Computed values

Within DFT-PBEsol, TiNb3CN3 (R3m) is found to have a bulk modulus B_0 of 308 GPa.
Within DFT-PBEsol, aluminum substituting for gallium (Al_Ga) (4-fold site) in Fe1 Ga4 Sr1 (#51) (substituted fraction x = 1/16) (remark: doubtful: a label or description may not fit the structure that was computed) is found to have a net spin magnetization integrated over the cell of 2.091 μB.
Within DFT-PBEsol, In2 Ti3(10-11) surface (#166) (7.8-Å-thick slab) is found to have an electronic density of states near the Fermi level (within about 0.2 eV) of 1.290 states/eV per atom, an electron spin polarization in an energy window around E_F of -14.23 % and a maximum site-projected spin moment of 0.794 μB.
Tellurium substituting for antimony (Te_Sb) in Cu2 Sb2 Sn1 Sr1 (#164) (substituted fraction x = 1/8) was studied in BLYP (remark: doubtful: it includes the strain energy of another functional's geometry), where its ΔE_sub equals -0.31 eV.
Within DFT (LDA), a two-dimensional crystal of tungsten dioxydifluoride (#9) (number of layers: 1) is found to have an electron affinity (EA) of 6.88 eV.
Germanium substituting for gallium (Ge_Ga) in Al2 Ga1 N5 Sc2 (#166) (substituted fraction x = 1/4) was studied in PET-OMAD-S (machine-learned potential), where its ΔE_sub equals 0.89 eV.
Within PET-OMAD-S (machine-learned potential), Ir1 Sc6 Se2 (#189) is found to have a volume per atom of 19.5 Å3/atom.
Within DFT-PBEsol, Al3 Ga1 N2 P2(11-20) surface (#156) (7.0-Å-thick slab) is found to have an electron affinity (EA) of 3.94 eV.
Au4 Cu1 Pd3(010) surface (#12) (8.0-Å-thick slab) was studied in DFT (LDA), where its electronic density of states near the Fermi level (within about 0.2 eV) equals 0.568 states/eV per atom.
Zn substituting for Ga in Ga2Ti2O7 (P21/c) (1 in 8) was studied in hybrid DFT (HSE06), where its ΔE_sub equals 3.25 eV.
The (110) surface of Pt4Ni4Ga (I4/mmm) (11.1 Å film) was studied in PBEsol+DMFT, where its largest paramagnetic-state d-shell local moment at long times equals 0.504 μB, its largest instantaneous d-shell moment m_inst equals 1.053 μB and its mass enhancement m*/m equals 1.884.
Manganese substituting for copper (Mn_Cu) in Ba1 Cu2 Mg1 (#194) (substituted fraction x = 1/16) was studied in optB86b-vdW (remark: doubtful), where its net spin magnetization integrated over the cell equals 3.816 μB.
Rubidium substituting for strontium (Rb_Sr) in strontium dioxide (#63) (substituted fraction x = 1/12) was studied in PBE0, where its calculated largest gap near E_F equals 2.826 eV, its calculated E_LUMO − E_HOMO equals 2.306 eV, its net spin magnetization integrated over the cell equals 1 μB and its maximum site-projected spin moment equals 0.343 μB.
Within hybrid DFT (HSE06), Al1 Cu1 Pt2 (#123) is found to have an electronic density of states near the Fermi level (within about 0.4 eV) of 0.164 states/eV per atom.
Within DFT (r2SCAN), Hg1 Mg1 Te2(100) surface (#31) (9.2-Å-thick slab) is found to have a calculated minimum direct band gap of 1.782 eV.
Ca1 Ga2 N4 Si1(100) surface (#121) (9.8-Å-thick slab) was studied in DFT-PBEsol, where its valence band maximum below the vacuum level equals 5.37 eV.
strontium metasilicate (#221) was studied in optB88-vdW+U, where its calculated largest gap near E_F equals 3.062 eV and its calculated E_LUMO − E_HOMO equals 3.062 eV.
Within hybrid DFT (HSE06), Fe1 Sc5(100) surface (#12) (10.2-Å-thick slab) is found to have an electronic density of states near the Fermi level (within about 0.2 eV) of 0.661 states/eV per atom.
Pd2 Sc2 Sn1 (#127) was studied in rVV10 (remark: doubtful: it includes the strain energy of another functional's geometry), where its E_form equals -0.84 eV/atom.
A neutral zinc-site vacancy (V_Zn) in Be1 Mg1 O4 Zn2 (#121) (40-atom cell, chemical potentials of the pure elements) was studied in rMS-RPBEl (remark: doubtful: it includes the strain energy of another functional's geometry), where its formation energy E_f equals 5.06 eV.
The (110) surface of Ba2Ir3O8 (C2/m) (16.7 Å film) was studied in DFT (r2SCAN), where its mean nearest-neighbour (NN) spacing equals 2.064 Å, its extent of the slab's atomic coordinates along the surface normal equals 15.55 Å and its shortest interatomic distance d_min equals 1.803 Å.
Within PET-OMat-S+D3(BJ) (machine-learned potential), Al2 As2 B1 In2 P3 (#8) is found to have a longitudinal wave velocity of the polycrystalline aggregate of 5.609 km s⁻¹, a transverse acoustic velocity v_T in polycrystalline form of 3.101 km s⁻¹ and a θ_D^el of 373.1 K.
Within DFT-PBEsol, a neutral Hf vacancy in MgHfRhGa (F-43m) (32-atom cell, from the pure elements) is found to have a formation energy E_f of 1.40 eV.
Neutral interstitial selenium (Se_i) in Ge1 Ni3 Se4 (#121) (periodic cell with 32 atoms) was studied in DFT (r2SCAN), where its largest atomic shift in the host crystal equals 1.909 Å.
Within r2SCAN+rVV10, honeycomb layered Na3SbCo2O6(010) surface (4.5-Å-thick slab) (remark: doubtful: the run may have ended in a false, metastable or unconverged electronic or spin state) is found to have an electron affinity (EA) of 3.09 eV.
Ga substituting for Zn (4-fold site) in Zn2TiO4 (Imma) (1 in 8) was studied in hybrid DFT (HSE06), where its calculated largest gap near E_F equals 2.030 eV, its calculated E_LUMO − E_HOMO equals 0.000 eV and its maximum site-projected spin moment equals 0.229 μB. As measured, undoped Zn2TiO4 (cubic inverse spinel, Fd-3m) has an optical gap of 3.56 eV (direct Tauc plot, phase assigned within multiphase powder, diffuse reflectance Tauc plot).
Within PET-OMAD-S (machine-learned potential), Ge2 Mo1 Ru1 (#4) is found to have a volume per atom of 14.6 Å3/atom.
Within hybrid DFT (HSE06), Ni3 W1 (#194) (remark: doubtful: it includes the strain energy of another functional's geometry) is found to have an E_form of 0.14 eV/atom.
Ag2 Ca1 Se4 Si1(100) surface (#23) (14.1-Å-thick slab) was studied in rev-vdW-DF2 (remark: doubtful: it includes the strain energy of another functional's geometry), where its specific surface energy equals 0.38 J/m².
A neutral H interstitial in CdZn4S5 (Cm) (30-atom cell) was studied in TASK, where its calculated largest gap near E_F equals 2.383 eV and its calculated E_LUMO − E_HOMO equals 0.872 eV. In experiments on CdZn4S5 (alloy, F-43m), the band gap is 3.25 eV (film, 190 nm, optical absorption).
A neutral Al-on-Ga antisite (site 4 of 4) in InGa4Al3N8 (Cm) (32-atom cell, from the pure elements) was studied in DFT-PBEsol, where its formation energy E_f equals -1.76 eV.
Germanium substituting for oxygen (Ge_O) (site 2 of 2) in ramsdellite titanium(IV) oxide (substituted fraction x = 1/16) was studied in MACE-MPA-0 (machine-learned potential), where its ΔE_sub equals 6.22 eV.